DFT results

| crystal | space group | case | functional | remark | result | expt. |
|---|---|---|---|---|---|---|
| ordered AlP0.5As0.5 | R3m | (11-20)-oriented surface, 17.8 Å film | DFT (PBEsol) | - | mean distance to the closest neighbouring atom 2.381 Å; slab thickness d between the centres of the outermost atoms 16.45 Å; separation of the closest pair of atoms 2.323 Å | - |
| ordered In0.5Al0.5N | I-42d | (110)-oriented surface, 10.0 Å film | DFT (r2SCAN) | doubtful: it includes the strain energy of another functional's geometry | specific surface energy 2.00 J/m^2 | - |
| TiIr2Al | P4/mmm | neutral Vac_Ir center, 32-atom cell | DFT (r2SCAN) | - | N(E) within ~0.4 eV of EF 0.361 states/eV per atom | - |
| ordered Ga0.5Al0.5P | R3m | (11-20)-oriented surface, 7.8 Å film | RPBE | - | VBM depth below vacuum 5.43 eV | - |
| Ag | - | - | DFT (PBE) | - | K0 97 GPa | bulk modulus = 101 GPa (fcc, 298 K) |
| VNbO4 | P2_1/c | neutral Va_Nb center, 36-atom cell, from the pure elements | DFT (PBEsol) | doubtful | defect formation energy 4.08 eV | - |
| AgIn | Pm | - | DFT-LDA | - | heat of formation -0.01 eV atom⁻¹ | - |
| rock-salt ZrN | Fm-3m | (110) surface, 8.1 Å film | DFT-LDA | - | N(E) within ~0.2 eV of EF 0.498 states/eV per atom | - |
| MnBi2Se2Te2 | - | isolated sheet | DFT (PBE) | - | VBM depth below vacuum 5.11 eV | - |
| SnS | Pnma | - | DFT (PBEsol) | - | a 11.12 Å; b-axis length 3.986 Å; c-axis lattice parameter 4.228 Å; volumetric mass density 5.346 g/cm^3; mean distance to the closest neighbouring atom 2.628 Å; separation of the closest pair of atoms 2.628 Å | a = 11.19, b = 3.98, c = 4.33 Å (295 K, synchrotron powder XRD, on the paper's own axes), density = 5.08 g/cm³ (orthorhombic) |
| ZnSe | - | slab model of the (10-10) surface, about 10 Å thick, with Te for the outermost Se | PBE+D3(BJ) | - | VBM depth below vacuum 4.93 eV | - |
| GdYAl2O6 | R32 | - | r2SCAN+rVV10 | - | magnetic moment 0.70 μB per atom | - |
| W3Ge2Si4 | C2/m | (100)-oriented surface, 5.9 Å film | MACE-MPA-0 (machine-learned potential) | - | specific surface energy 1.95 J/m^2 | - |
| Zn2Ge2AsP3 | C2 | - | DFT (r2SCAN) | - | average distance d_avg from As to the 4 nearest atoms 2.432 Å; average distance d_avg from P to the 4 nearest atoms 2.351 Å | - |
| B2 MgAu | Pm-3m | - | RPBE+D3 | doubtful: it includes the strain energy of another functional's geometry | heat of formation -0.86 eV atom⁻¹ | - |
| zinc-blende GaN | - | (110)-oriented surface, 7.9 Å film | DFT (r2SCAN) | - | VBM depth below vacuum 6.03 eV | GaN (P63mc): ionisation energy = 7.5 eV (p-type; sum of electron affinity and band gap) |
| wurtzite AlP | P63mc | (10-10) surface, 6.7 Å film | MS2 | - | VBM depth below vacuum 6.03 eV | - |
| Ag3Cd | Pnnm | - | optB86b-vdW | - | N(E) within ~0.2 eV of EF 0.270 states/eV per atom | - |
| LaNiC2 | - | slab model of the (010) surface, about 9 Å thick (on the ordered crystal's own axes) | DFT (PBE) | - | a 3.991 Å; b-axis length 6.142 Å; mean distance to the closest neighbouring atom 1.834 Å; height difference Δz between the highest and lowest atoms 7.895 Å | - |
| β-Ga2O3 | C2/m | (100) surface, 17.9 Å film | PW91 | - | VBM depth below vacuum 7.10 eV | - |
| InGaSSe | R3m | - | MACE-MPA-0+D3(BJ) (machine-learned potential) | - | wavenumber of the lowest-lying optical phonon at the Brillouin zone centre (negative if imaginary) 58.42 cm⁻¹ | - |
| Au4In7Sb | Amm2 | - | DFT (PBEsol) | - | N(E) within ~0.4 eV of EF 0.353 states/eV per atom | - |
| Sc2InCu3O6 | C2/m | - | MACE-MPA-0+D3(BJ) (machine-learned potential) | - | K0 135 GPa | - |
| MnFeCl4 | C2/m | sheet, 1 layer | rVV10 | - | density of states at the Fermi level 0.815 states/eV per atom; DOS spin polarization near EF -100 %; maximum atom-resolved spin moment 4.346 μB | - |
| In3GaSe3S | P3m1 | - | PBE+D3(BJ) | - | a 3.924 Å; c-axis lattice parameter 16.44 Å | - |
| NaCl-type CdTe | - | - | DFT (r2SCAN) | - | a 6.087 Å; volumetric mass density 7.070 g/cm^3; mean distance to the closest neighbouring atom 3.043 Å; average distance d_avg from Te to the 6 nearest atoms 3.043 Å | CdTe (phase not stated): density = 5.87 g/cm³ (4 K) |
| L10 TiGa | - | (110)-oriented surface, 21.6 Å film | DFT (PBE) | doubtful: it includes the strain energy of another functional's geometry | specific surface energy 1.37 J/m^2 | - |
| Ni | Fm-3m | (001) surface, 6.9 Å film | DFT (PBEsol) | - | WF 5.04 eV | work function = 5.22 eV ((001) face) |
| CoNiGeSi | P2_1/m | (001)-oriented surface, 5.8 Å film | DFT (PBEsol) | - | WF 4.49 eV | - |
| zinc-blende ZnS | - | (110)-oriented surface, 3.8 Å film | PET-OMAD-S+D3(BJ) (machine-learned potential) | - | specific surface energy 0.68 J/m^2 | - |
| ScSnGeSbSe5 | P3m1 | - | hybrid DFT (HSE06) | - | calculated energy band gap 0.89 eV | - |
| AlSb | Cmcm | (110) surface, 8.4 Å film | DFT (PBEsol) | - | specific surface energy 0.49 J/m^2 | - |